First-principles data

AM05 gives monoclinic molybdenum dioxide (P21/c, monoclinic) a V/N of 10.8 Å^3/atom. In experiments on it, the volume is 10.96 Å³/atom (diffraction).
r2SCAN+rVV10 predicts that RhGa3 (P42/mnm, tetragonal) has a V/N of 17.1 Å^3/atom. When RhGa3 (Cmc21) is measured, the volume is 15.56 Å³/atom (diffraction).
r2SCAN predicts that Os2Si3 (osmium sesquisilicide) (Pbcn, orthorhombic) has a V/N of 14.0 Å^3/atom. When Os2Si3 (Pbcn) is measured, the volume is 13.74 Å³/atom (diffraction).
rVV10 predicts that B20 manganese monosilicide has a V/N of 11.7 Å^3/atom. When MnSi (P213) is measured, the volume is 11.84 Å³/atom (diffraction).
revTPSS predicts that PrB6 (praseodymium hexaboride) (Pm-3m, cubic) has a V/N of 10.0 Å^3/atom. When PrB6 (Pm-3m) is measured, the volume is 10.00 Å³/atom (diffraction).
BEEF-vdW predicts that spinel cadmium chromite (Fd-3m, cubic) has a V/N of 11.9 Å^3/atom. As measured, it has a volume of 11.34 Å³/atom (diffraction).
BEEF-vdW predicts that Cs2ZnGe3Te8 (P212121) has a V/N of 40.9 Å^3/atom. In the lab, Cs2ZnGe3Te8 (P212121) shows a volume of 35.86 Å³/atom (293 K, diffraction).
RPBE predicts that merenskyite (palladium ditelluride) has a V/N of 26.2 Å^3/atom. When it is measured, the volume is 23.90 Å³/atom (113 K, diffraction).
RPBE predicts that rocksalt europium monosulfide has a V/N of 26.3 Å^3/atom. As measured, it has a volume of 26.58 Å³/atom (diffraction).
rev-vdW-DF2 predicts that Dy2O3 (dysprosium(III) oxide) (Ia-3, cubic) has a V/N of 14.9 Å^3/atom. Measurements on it find a volume of 15.01 Å³/atom (diffraction).
vdW-DF3-opt2 predicts that o-Ni4B3 has a V/N of 8.3 Å^3/atom. Measurements on Ni4B3 (Pnma) find a volume of 8.36 Å³/atom (diffraction).
r2SCAN+rVV10 predicts that gamma-Ni31Si12 has a V/N of 10.6 Å^3/atom. In the lab, it shows a volume of 11.01 Å³/atom (diffraction).
revTPSS gives La3Te4 (I-43d) a V/N of 31.8 Å^3/atom. Experimentally, it has a volume of 31.88 Å³/atom (diffraction).
AM05 gives rocksalt europium(II) telluride a V/N of 32.9 Å^3/atom. Measurements on it find a volume of 35.68 Å³/atom (diffraction).
PBEsol gives Ni3B (trinickel boride) (Pnma, orthorhombic) a V/N of 9.1 Å^3/atom. Measurements on it find a volume of 9.48 Å³/atom (293 K, diffraction).
PBE gives KTiO(AsO4) (Pna21) a V/N of 15.1 Å^3/atom. Experimentally, it has a volume of 14.57 Å³/atom (diffraction).
revTPSS predicts that Cs2MgGe3Se8 (P212121) has a V/N of 33.6 Å^3/atom. In experiments on Cs2MgGe3Se8 (P212121), the volume is 30.95 Å³/atom (293 K, diffraction).
BEEF-vdW gives B19 TiPt (Pmma) a V/N of 15.8 Å^3/atom. When TiPt (Pm-3m) is measured, the volume is 16.26 Å³/atom (diffraction).
revPBE+D3 gives zincblende mercuric selenide (F-43m, cubic) a V/N of 29.1 Å^3/atom. Measurements on HgSe (F-43m) find a volume of 28.15 Å³/atom (diffraction).
revPBE+D3 gives Cu2ZnSnSe4 (I-42m) a V/N of 22.5 Å^3/atom. Measurements on it find a volume of 22.93 Å³/atom (diffraction).
MS2 gives MnP-type platinum silicide a V/N of 14.8 Å^3/atom. Experiment gives it a volume of 14.79 Å³/atom (diffraction).
B3LYP gives CsYZnSe3 (Cmcm, orthorhombic) a V/N of 32.6 Å^3/atom. Measurements on it find a volume of 29.82 Å³/atom (153 K, diffraction).
revPBE gives L12 FePd3 a V/N of 15.0 Å^3/atom.
PBE0 predicts that body-centered cubic tungsten has a V/N of 15.8 Å^3/atom. As measured, W (Im-3m) has a volume of 15.85 Å³/atom (298 K, diffraction).